| formula | space group | system | method | remark | result | experiment |
|---|---|---|---|---|---|---|
| ordered InSe₀.₅S₀.₅ | R3m | isolated sheet, 3 layers | PBE+D3(BJ) | - | energy of cleavage 0.31 J/m2 | - |
| Pt2GaSb | Pmn21 | (100) surface, 5.7 Å film | WC | doubtful: it includes the strain energy of another functional's geometry | E_surf 1.34 J/m2 | - |
| TiSnPtSe₆ | Cm | isolated sheet, 1 layer | PBE+D3(BJ) | - | energy of cleavage 0.50 J/m2 | - |
| HfSiTe₄ | Cmc2₁ | - | PET-MAD-S 1.6 (machine-learned potential) | - | ΔEf -0.50 eV/atom | - |
| Ti₂InN MAX phase | - | neutral vacancy on the Ti sublattice, 32-atom cell, from the pure elements | r2SCAN | - | defect formation energy 2.69 eV | - |
| cubic Laves phase ZrNi₂ | - | - | PBE | - | average DOS within approximately ±0.4 eV of the Fermi level 1.020 states/eV per atom | - |
| Na4CaCS | P-6m2 | neutral C vacancy, 28-atom cell, from the pure elements | PBEsol | - | defect formation energy -0.95 eV | - |
| ordered Hf₀.₅Zr₀.₅S₁.₅Se₀.₅ | Cm | isolated sheet, 2 layers | PBE+D3(BJ) | - | electron affinity (EA) 5.25 eV | - |
| ordered NbAs₀.₂₅P₀.₇₅ | C2 | neutral vacancy on the As sublattice, 32-atom cell, from the pure elements | MACE-MPA-0 (machine-learned potential) | - | defect formation energy 2.70 eV | - |
| MgZnSe2 | P4/mmm | - | PBE | doubtful | average DOS within approximately ±0.4 eV of the Fermi level 0.128 states/eV per atom | - |
| marcasite-type CuSe₂ | - | (001)-oriented surface, 9.5 Å film | PBE+D3(BJ) | - | average DOS within approximately ±0.2 eV of the Fermi level 0.588 states/eV per atom | - |
| beta-Si₃N₄ | - | (0001)-oriented surface, 5.9 Å film | HSE06@PBE | - | calculated direct gap Eg,dir 3.628 eV | bulk Si3N4 (cubic spinel, Fd-3m): band gap = 4.8 eV (powder, soft X-ray absorption and emission spectroscopy) |
| ordered Cd₀.₅Zn₀.₅Se₀.₅Te₀.₅ | P3m1 | (112̄0)-oriented surface, 8.5 Å film | PBEsol | - | mean distance to the closest neighbouring atom 2.522 Å; film thickness (nucleus to nucleus) 7.449 Å; shortest interatomic distance 2.396 Å | - |
| ferroelectric NaNO₂ | - | - | PBEsol | doubtful: it includes the strain energy of another functional's geometry | ΔEf -0.94 eV/atom | formation enthalpy = -359 kJ/mol (rhombic, 298 K) |
| AlSb | F4̄3m | (110)-oriented surface, 10.9 Å film | LAK | - | E_surf 0.67 J/m2 | - |
| In₂NP | P3m1 | (112̄0)-oriented surface, 7.6 Å film | LDA | - | electron affinity (EA) 4.84 eV | - |
| ZnGeFe₄O₈ | F4̄3m | - | PBEsol | - | max. atomic spin moment ms 3.804 Bohr magnetons | - |
| YF | - | isolated sheet | PBE | doubtful: the cell's symmetry or starting geometry may have kept it from a lower structure | unit cell dimension a 3.625 Å | - |
| WMoC | P2₁/c | - | PET-MAD-S 1.6 (machine-learned potential) | - | ΔEf -0.10 eV/atom | - |
| TaNbAsP | Imm2 | (100) surface, 5.0 Å film | PBEsol | - | E_surf 2.70 J/m2 | - |
| ordered AlP₀.₅As₀.₅ | R3m | neutral Al-on-As antisite defect, under +1.2% of biaxial strain in the (0001) plane ({111} on the underlying cubic axes), 28-atom cell | PBEsol | - | calculated HOMO-LUMO gap 0.000 eV | - |
| Ca₄GeN₄ | P2₁/c | Pb-for-Ge substitution, 1 in 4 | PBEsol | - | unit cell dimension a 9.246 Å; lattice parameter b 6.048 Å; length of lattice vector c 11.19 Å; mean distance between the dopant and its 4 nearest neighbours 2.172 Å; volume change per atom 2.764 % | - |
| PdNiSi₂ | Pmn2₁ | (010)-oriented surface, 10.7 Å film | vdW-DF | - | calculated band gap 0.00 eV | - |
| PbSnSTe | R3m | neutral vacancy on the S sublattice, 28-atom cell, from the pure elements | PBE | - | defect formation energy 1.92 eV | - |